Computed values

Q: What does r²SCAN, from the optical spectrum give for SnAsTe3 (R3m) (wavelength: 633, thickness: 10)?
A: The plasma frequency of the conduction electrons is 3.91 eV.

Task: estimate the r²SCAN result for the barium zirconium niobium oxide Ba8ZrNb19O36 (P4/mmm, #123).
Answer: plasma frequency anisotropy ωp,mid/ωp,max along the principal axes 1, planar-surface αs 64 %, daylight transmittance at a film thickness of 10 nm 48 %, localised surface plasmon Q factor (−ε1/ε2) for 633 nm light 0.00, optical reflectance for 633 nm light 35 % and ΔR between polarizations at 633 nm 8 points

Q: What does r²SCAN give for As4Se5 (P21, #4)?
A: The net magnetization is 0.0 μ_B/atom.

Q: What does TASK give for chalcopyrite NaPN2?
A: The calculated direct–fundamental bandgap difference (TASK) is 0.08 eV.

Q: What does r²SCAN, at 300 K with vibrations give for the Fe-Co compound Fe5Co2 (R-3m, #166)?
A: The mean atomic volume at T = 300 K (r²SCAN, lattice vibrations included) is 11.62 Å³ per atom.

Task: estimate the perturbation theory (r²SCAN) result for the lutetium sulfide Lu2S3 (R-3c, #167).
Answer: clamped-ion permittivity ε∞ used for AMSET transport calculations 5.8

Task: estimate the TASK result for the cadmium beryllium selenide Cd3BeSe4 (I-42m, #121).
Answer: calculated direct–fundamental bandgap difference (TASK) 0.00 eV

Task: estimate the Boltzmann equation in r²SCAN+rVV10 result for Te2SO7 (Pmn21, #31).
Answer: proportion of κL due to wave-like phonon tunnelling at 300 K (Boltzmann equation, r2SCAN) 15.00 %, highest-to-lowest directional ratio of lattice thermal conductivity κl at 300 K obtained by solving the BTE with r2SCAN force constants 1.40, minimum principal component of κph(300 K) from the BTE at the r²SCAN level 1.49 W/(m K), mean relative phonon linewidth at 300 K (BTE, r2SCAN) 3.10 % and direction-averaged lattice thermal conductivity κL at 300 K from dispersion-corrected r2SCAN 1.74 W/(m K)

Task: estimate the HSE06 result for MgZrN2 (P3m1).
Answer: calculated Eg^dir 4.18 eV, calculated Eg^SOC 3.32 eV, crystal density 4.73 g/cm3 and energy above the convex hull of competing phases 97 meV/atom

Q: What does rev-vdW-DF2 give for the molybdenum nitride Mo3N2 (C2/m, #12)?
A: The calculated band gap Eg is 0.0 eV.

Task: estimate the HSE06 result for SnGa4Sb2Te (I-42m, #121).
Answer: calculated band gap Eg 0.7 eV

Q: What does r²SCAN give for the Zr-Ag-In compound Zr6AgIn (Pm-3, #200)?
A: The mean atomic volume is 22 Å³ per atom.

Q: What does r²SCAN+rVV10 give for the (031) surface of CaTi2SnO6 (Amm2)?
A: The γ_surf is 1.2 J/m^2.

Q: What does strained cells' stresses (r²SCAN) give for ZnInPS (R3m)?
A: The longitudinal modulus CL as entered in AMSET is 112 GPa.

Task: estimate the perturbation theory (r²SCAN) result for the magnesium zinc sulfide MgZnS2 (P-4m2, #115).
Answer: clamped-ion permittivity ε∞ used for AMSET transport calculations 4.5

Task: estimate the HSE06 result for chalcopyrite SnBeAs2.
Answer: calculated Eg^dir 1.55 eV

Task: estimate the r²SCAN result for zinc-blende BeTe.
Answer: lattice contribution to the thermal conductivity at 300 K, maximized over direction (Boltzmann equation, r2SCAN functional) 77.62 W/(m K)

Q: What does r²SCAN+D4 give for the (0001) face of bismuth telluride Bi8Te3 (R-3m, #166)?
A: The γ_surf is 0.2 J/m^2.

Q: What does r²SCAN+rVV10 give for Cs2PdCl6 (Fm-3m)?
A: The ΔHf is -1.5 eV per atom.

Task: estimate the PBEsol result for the Ba-In-Ga compound Ba8In2Ga (P-1, #2).
Answer: B0 15 GPa

Q: What does HSE06 give for spinel Fe2CdO4?
A: The highest zone-centre vibrational wavenumber from HSE06, excluding the LO shift is 677 cm-1, the IR intensity of the strongest mode (HSE06) is 3746 km/mol per formula unit, the ΣI_IR/V (all modes, HSE06) is 73.02 km/mol per Å³, the strongest IR line intensity normalized to the sum of all IR intensities, calculated with HSE06 is 62 % and the frequency ω of the mode with the highest IR intensity at the HSE06 level is 284 cm-1.
In the lab, Fe2CdO4 (Fd-3m) shows a highest zone-centre phonon of 644 cm⁻¹ (powder, Raman).

Q: What does r²SCAN+U with the gap of HSE06, with independent particles give for the bismuth scandium chromium oxide BiScCr2O8 (F222, #22)?
A: The optical constant k of the film at 365 nm is 0.24 and the refractive index n of the film at 365 nm is 2.50.

Q: What does r²SCAN give for the calcium lanthanum silver fluoride Ca2LaAgF8 (I4/mmm, #139)?
A: The shear modulus is 32 GPa and the elastic modulus is 85 GPa.

Q: What does Boltzmann equation in r²SCAN give for perovskite SnCaO3?
A: The proportion of κL due to wave-like phonon tunnelling at 300 K (Boltzmann equation, r2SCAN) is 8.00 %, the highest-to-lowest directional ratio of lattice thermal conductivity κl at 300 K obtained by solving the BTE with r2SCAN force constants is 1.07, the minimum principal component of κph(300 K) from the BTE at the r²SCAN level is 6.58 W/(m K), the mean relative phonon linewidth at 300 K (BTE, r2SCAN) is 2.00 % and the κl,avg at T = 300 K (r²SCAN) is 6.9 W/(m K).
As measured, it has a thermal conductivity of 0.0333 W/(cm K), or 3.33 W/(m K) (338.6 K, specimen density 5.08 g/cm3, 0.57% water absorption).

Q: What does r²SCANh give for TlGaO2 (Ima2)?
A: The optical permittivity ε_opt is 4.92, the lowest optical phonon frequency at Γ is 58 cm-1 and the highest zone-centre vibrational frequency including the LO shift is 788 cm-1.

Task: estimate the r²SCAN result for the (100) face of thallium titanium oxide Tl2Ti4O9 (C2/m, #12).
Answer: γ_surf 0.1 J/m^2

Task: estimate the HSE06 result for AgCuZnGeTe4 (I-4) (remark: with a line 97% as strong at 222 cm⁻¹).
Answer: frequency ω of the mode with the highest IR intensity at the HSE06 level 175 cm-1

Q: What does r²SCAN give for the rubidium manganese chloride Rb2MnCl6 (Fm-3m, #225)?
A: The B0 is 15 GPa.

Task: estimate the HSE06 result for the manganese iridium bromide MnIrBr6 (C2, #5).
Answer: calculated Eg^dir 0.08 eV

Q: What does r²SCAN give for the (102) surface of Bi(N3)3 (P-1)?
A: The γ_surf is 0.2 J/m^2.

Task: estimate the PBEsol result for the molybdenum germanide Mo5Ge3 (I4/mcm, #140) (wavelength: 250, thickness: 10).
Answer: colour coordinate b* 0.0, chroma in the L*a*b* color space 3, planar-surface αs 38 %, daylight transmittance at a film thickness of 10 nm 15 %, photon-energy span of the hyperbolic band 0.00 eV and ΔR between polarizations at 250 nm 5 points

Q: What does Boltzmann equation in r²SCAN give for the lithium niobium sulfide Li3NbS4 (P-43m, #215)?
A: The proportion of κL due to wave-like phonon tunnelling at 300 K (Boltzmann equation, r2SCAN) is 7.45 %, the highest-to-lowest directional ratio of lattice thermal conductivity κl at 300 K obtained by solving the BTE with r2SCAN force constants is 1.00, the minimum principal component of κph(300 K) from the BTE at the r²SCAN level is 2.34 W/(m K), the mean relative phonon linewidth at 300 K (BTE, r2SCAN) is 6.94 % and the κl,avg at T = 300 K (r²SCAN) is 2.34 W/(m K).